Computed values

cubic MgLa<sub>3</sub>O in Pm-3m, uniaxial [001] strain of +2%; DFT (r2SCAN); cell volume per atom 27.2 A^3/atom
monoclinic CaCoS<sub>2</sub>O<sub>8</sub> in C2/m, uniaxial [100] strain of -0.5%; PBEsol+DMFT; largest long-lived d-shell local moment in the paramagnetic state 2.885 μ_B; max. d-shell μ<sub>inst</sub> 2.905 μ_B
tetragonal Fe<sub>4</sub>Ni<sub>2</sub>InGa in P-4m2; MACE-MPA-0 (machine-learned potential); E<sub>f</sub> -0.02 eV atom⁻¹
cubic Rb<sub>2</sub>NaNF<sub>6</sub> in Fm-3m, using the Cs<sub>2</sub>NaNF<sub>6</sub> cell parameters; evGW0@r²SCAN; theoretical min. direct gap 6.167 eV
tetragonal Mn<sub>2</sub>FeGa<sub>3</sub> in P4/mmm, using the Mn<sub>2</sub>FeAl<sub>3</sub> cell parameters; DFT-PBEsol; theoretical bandgap 0.00 eV
Al2B3N3P2 in R3m; PET-OMat-S (machine-learned potential) (remark: doubtful: it includes the strain energy of another functional's geometry); E<sub>f</sub> -0.38 eV atom⁻¹
tetragonal CoNi<sub>3</sub>Cu<sub>3</sub> in I4mm; DFT-PBEsol (remark: doubtful); average DOS within approximately ±0.2 eV of the Fermi level 1.125 states/eV per atom
alpha-TiCu<sub>4</sub>; DFT (r2SCAN); cell volume per atom 12.4 A^3/atom
Sc5Zn4Al in P4/mmm; PET-MAD-S 1.6 (machine-learned potential) (remark: without LO-TO splitting); maximum zone-center phonon frequency (no LO-TO splitting) 284 1/cm
WGe2 in I4/mmm; DFT (LDA) (remark: doubtful: it includes the strain energy of another functional's geometry); E<sub>f</sub> 0.02 eV atom⁻¹
tetragonal MgAg<sub>2</sub>MoSe<sub>4</sub> in I-4; r²SCAN+D3(BJ) (remark: not the ground state); maximum atom-resolved spin moment 1.442 μ_B
C15b MgYNi<sub>4</sub>, uniaxial [110] strain of +1%; DFT-PBEsol; theoretical bandgap 0.00 eV
monoclinic LiScTaCoCu<sub>2</sub>Al<sub>3</sub> in Pm; DFT (r2SCAN); cell volume per atom 15.0 A^3/atom
hexagonal ZrNi<sub>3</sub>Ge<sub>2</sub> in P6<sub>3</sub>/mmc; PET-OMat-S (machine-learned potential); bulk modulus 156 GPa
trigonal Ga<sub>2</sub>Al<sub>4</sub>AsP<sub>5</sub> in P3m1; DFT (LDA); theoretical min. direct gap 1.754 eV
orthorhombic TaNb<sub>5</sub>Mo<sub>6</sub> in Immm; DFT (r2SCAN); average DOS within approximately ±0.4 eV of the Fermi level 0.676 states/eV per atom
tetragonal carbon disulfide in P4<sub>2</sub>/mnm, pressurized to 2 GPa; HSE06+D3 (remark: without LO-TO splitting); maximum zone-center phonon frequency (no LO-TO splitting) 1550 1/cm; vs experiment: CS2 (Cmce) at ambient pressure: highest zone-centre phonon 1530 cm⁻¹ (ATR infrared)
monoclinic In<sub>3</sub>Ga<sub>3</sub>PSb<sub>5</sub> in Pm; DFT (LDA); theoretical bandgap 0.00 eV
monoclinic Sn<sub>3</sub>Si<sub>3</sub>C<sub>4</sub>Ge<sub>2</sub> in Cm, +1.6% isotropic strain within the (001) plane; DFT (r2SCAN); cell volume per atom 16.9 A^3/atom
orthorhombic Pt<sub>5</sub>Al in Cmmm; DFT-PBEsol (remark: without LO-TO splitting); maximum zone-center phonon frequency (no LO-TO splitting) 253 1/cm
tetragonal LuYTl<sub>6</sub> in P4/mmm; DFT-PBEsol; cell volume per atom 25.3 A^3/atom
CrPt9Ag2 in P4/mmm, spins alternating (001) planes; DFT-PBEsol; average DOS within approximately ±0.4 eV of the Fermi level 1.048 states/eV per atom; maximum atom-resolved spin moment 2.362 μ_B; energy difference ΔE relative to the ferromagnetically initialised solution 8.50 meV per Cr atom
P2-sodium cobalt oxide; LDA+U; arithmetic mean of the Voigt and Reuss shear moduli 97.42 GPa; isotropic Young's modulus in the Voigt–Reuss–Hill (VRH) scheme 245.4 GPa; second-order elastic constant C<sub>11</sub> 363.9 GPa; second-order elastic constant C<sub>12</sub> 108.3 GPa; second-order elastic constant C<sub>13</sub> 83.79 GPa
hexagonal Ba<sub>2</sub>PtCuSb<sub>2</sub> in P-6m2, -3% isotropic strain within the (0001) plane; TASK; average DOS within approximately ±0.2 eV of the Fermi level 0.260 states/eV per atom
triclinic C<sub>9</sub>H<sub>5</sub>N in P-1; r²SCAN+D3(BJ); cell volume per atom 10.8 A^3/atom; vs experiment: volume 11.28 Å³/atom (120 K, diffraction)
Cd3PbS3Se in Amm2; DFT-PBEsol; threshold energy for strong absorption (10 per micrometer) 2.038 eV; reflectivity R(λ = 589 nm) 29.30 %; 589 nm refractive index 3.262; 193 nm refractive index 1.843; extinction coefficient at 193 nm 1.921
orthorhombic ScCuAlSn in Pmmm; DFT-PBEsol; cell volume per atom 17.4 A^3/atom
hexagonal MgWN<sub>2</sub> in P6<sub>3</sub>/mmc; hybrid DFT (HSE06); theoretical bandgap 1.63 eV
trigonal Ta<sub>2</sub>Mo<sub>2</sub>S<sub>7</sub>Te in P3m1; HSE06+D3(BJ); average DOS within approximately ±0.4 eV of the Fermi level 0.287 states/eV per atom
monoclinic MgBePb<sub>4</sub>S<sub>6</sub> in Cm; TASK; theoretical min. direct gap 3.166 eV
SrF2 in P4/nmm; DFT-PBEsol; second-order elastic constant C<sub>33</sub> 149.1 GPa; second-order elastic constant C<sub>44</sub> 16.96 GPa; Hill-averaged Poisson ratio 0.336; aggregate compressional wave velocity V<sub>P</sub> 4.582 km/s; v<sub>t</sub> (polycrystal) 2.279 km/s; θ<sub>D</sub> from elastic constants 310.0 K; vs experiment: SrF2 (Fm-3m): Poisson's ratio 0.288 (260 K, Hill average of single-crystal elastic constants), transverse speed of sound 2.845 km/s (300 K, Hill average of single-crystal elastic constants), Debye temperature 380 K; SrF2 (fluorite, Fm-3m): longitudinal speed of sound 5.208 km/s (300 K, Hill average of single-crystal constants, ultrasonic pulse)
orthorhombic PtAg<sub>3</sub>Cu<sub>4</sub> in Pmm2; DFT-PBEsol; cell volume per atom 13.9 A^3/atom